With HSE06+BSE, we obtain for trigonal sodium indium sulfide (NaInS2) (P-3m1) a binding energy E_b of the lowest-energy direct exciton of 0.307 eV and a n at 589 nm including e–h interaction of 2.647.
Calculations on calcite (CaCO3) (2.5 GPa) with GGA-PBEsol (remark: without LO-TO splitting) yield a highest Γ-point phonon frequency of 1447 cm^-1. Experiment gives CaCO3 (calcite, R-3c) a highest zone-centre phonon of 1440 cm⁻¹ (powder, film, micro-Raman).